Calculated properties

We ran HSE06 (with r2SCAN's spin-orbit coupling added) on As2 Au2 Cu1 K3 (C2/m, monoclinic) (gap: HSE06, wavelength: 589, thickness: 500) and found that its calculated band gap with spin-orbit coupling is 1.26 eV and its calculated excess of the least direct gap over the band gap with spin-orbit coupling is 0.03 eV.
When Ge1 Pd1 S3 (C2/m, monoclinic) (temperature: 300, bands: hse06, carriers: holes, doping: 19) is calculated with derived from HSE06 and from r2SCAN's bands fitted to HSE06's (with spin-orbit coupling), the calculated band gap with spin-orbit coupling is 2.67 eV.
When H1 S2 Ta1 (P6₃/mmc, hexagonal) (temperature: 300, bands: hse06, carriers: holes, doping: 19) is calculated with derived from HSE06 and from r2SCAN's bands fitted to HSE06's (with spin-orbit coupling), the calculated band gap with spin-orbit coupling is 2.67 eV.
We ran derived from HSE06 and from r2SCAN's bands fitted to HSE06's (with spin-orbit coupling) on Cl2 Nb1 S2 (C2/m, monoclinic) (temperature: 300, bands: hse06, carriers: electrons, doping: 19) and found that its calculated band gap with spin-orbit coupling is 2.31 eV. Measurements on Cl2 Nb1 S2 (C2/m) find a band gap of 1.89 eV (single crystal, 298 K, indirect, optical absorption).
When Pd1 Pt2 S6 (P2₁/c, monoclinic) (temperature: 300, bands: hse06, carriers: holes, doping: 19) is calculated with derived from HSE06 and from r2SCAN's bands fitted to HSE06's (with spin-orbit coupling), the calculated band gap with spin-orbit coupling is 2.23 eV.
We ran derived from HSE06 and from r2SCAN's bands fitted to HSE06's (with spin-orbit coupling) on Ga1 H1 Rb1 Sb1 (P3m1, trigonal) (temperature: 300, bands: hse06, carriers: electrons, doping: 19) and found that its calculated band gap with spin-orbit coupling is 1.14 eV.
We ran derived from HSE06 and from r2SCAN's bands fitted to HSE06's (with spin-orbit coupling) on K1 N4 Na1 Nb2 (I4̄, tetragonal) (temperature: 300, bands: hse06, carriers: holes, doping: 19) and found that its calculated band gap with spin-orbit coupling is 3.43 eV.
We ran derived from HSE06 and from r2SCAN's bands fitted to HSE06's (with spin-orbit coupling) on CdZn3S4 (P-43m) and found that its calculated band gap with spin-orbit coupling is 2.92 eV. In experiments on Cd0.25Zn0.75S (alloy, P63mc), the band gap is 3.2 eV (film, optical absorption).
We ran r2SCAN's bands with HSE06's correction to the gap (with spin-orbit coupling) on Lu2O2S (P-3m1) (temperature: 300, carriers: holes, doping: 19) and found that its calculated band gap with spin-orbit coupling is 4.12 eV. In the lab, Lu2O2S (P-3m1) shows an optical gap of 4.48 eV (at an unstated temperature, by diffuse reflectance, on a powder).
We ran r2SCAN's bands with HSE06's correction to the gap (with spin-orbit coupling) on LuSnSbO6 (P312) (temperature: 300, carriers: electrons, doping: 19) and found that its calculated band gap with spin-orbit coupling is 4.82 eV.
When Dy2 O2 Te1 (I4/mmm, tetragonal) is calculated with r2SCAN's bands with HSE06's correction to the gap (with spin-orbit coupling) (remark: 4f levels left out), the calculated band gap with spin-orbit coupling is 1.70 eV.
When Cu1 Li3 S2 (P4̄m2, tetragonal) (temperature: 300, bands: hse06, carriers: holes, doping: 19) is calculated with derived from HSE06 and from r2SCAN's bands fitted to HSE06's (with spin-orbit coupling), the calculated band gap with spin-orbit coupling is 3.36 eV.
We ran r2SCAN's bands with HSE06's correction to the gap (with spin-orbit coupling) on MgZnGeSe4 (I-4) (temperature: 300, carriers: holes, doping: 19) and found that its calculated band gap with spin-orbit coupling is 2.78 eV.
When Cd1 Ge1 S4 Zn1 (I4̄, tetragonal) is calculated with derived from HSE06 and from r2SCAN's bands fitted to HSE06's (with spin-orbit coupling), the calculated band gap with spin-orbit coupling is 3.02 eV.
We ran hybrid DFT (HSE06) on B4 Nb3 O16 Ta1 (P4̄m2, tetragonal) and found that its calculated band gap with spin-orbit coupling is 4.39 eV.
We ran r2SCAN's bands with HSE06's correction to the gap (with spin-orbit coupling) on ZnGa2GeN4 (P-42m) (temperature: 300, carriers: holes, doping: 19) and found that its calculated band gap with spin-orbit coupling is 2.68 eV. Experiment gives ZnGa2GeN4 (alloy, P63mc) a band gap of 3.02 eV.
We ran derived from HSE06 and from r2SCAN's bands fitted to HSE06's (with spin-orbit coupling) on Be3 Pd1 S4 (P4₂/mmc, tetragonal) (temperature: 300, bands: hse06, carriers: holes, doping: 19) and found that its calculated band gap with spin-orbit coupling is 2.77 eV.
We ran derived from HSE06 and from r2SCAN's bands fitted to HSE06's (with spin-orbit coupling) on Ba2 Mg2 N4 Sn1 (Ibam, orthorhombic) (temperature: 300, bands: hse06, carriers: electrons, doping: 19) and found that its calculated band gap with spin-orbit coupling is 2.69 eV.
When Au1 Cl1 (Cmme, orthorhombic) (temperature: 300, carriers: holes, doping: 19) is calculated with r2SCAN's bands with HSE06's correction to the gap (with spin-orbit coupling), the calculated band gap with spin-orbit coupling is 2.67 eV.
We ran derived from HSE06 and from r2SCAN's bands fitted to HSE06's (with spin-orbit coupling) on Bi2 S3 (R3̄m, rhombohedral) (temperature: 300, bands: hse06, carriers: electrons, doping: 19) and found that its calculated band gap with spin-orbit coupling is 0.67 eV. Experiment gives Bi2 S3 (orthorhombic, Pnma) a band gap of 1.3 eV.
When Li4 N2 Zn1 (R3̄m, rhombohedral) is calculated with derived from HSE06 and from r2SCAN's bands fitted to HSE06's (with spin-orbit coupling), the calculated band gap with spin-orbit coupling is 2.06 eV.
We ran derived from HSE06 and from r2SCAN's bands fitted to HSE06's (with spin-orbit coupling) on Ge1 I2 La2 (R3̄m, rhombohedral) (temperature: 300, bands: hse06, carriers: holes, doping: 19) and found that its calculated band gap with spin-orbit coupling is 0.61 eV.
When H1 Rb1 Si1 Sn1 (P3m1, trigonal) (temperature: 300, bands: hse06, carriers: electrons, doping: 19) is calculated with derived from HSE06 and from r2SCAN's bands fitted to HSE06's (with spin-orbit coupling), the calculated band gap with spin-orbit coupling is 1.47 eV.
We ran HSE06, changed by as much as spin-orbit coupling changes PBE's on SnClF (Pnma) (gap: HSE06, wavelength: 532, thickness: 500) and found that its calculated band gap with spin-orbit coupling is 4.20 eV.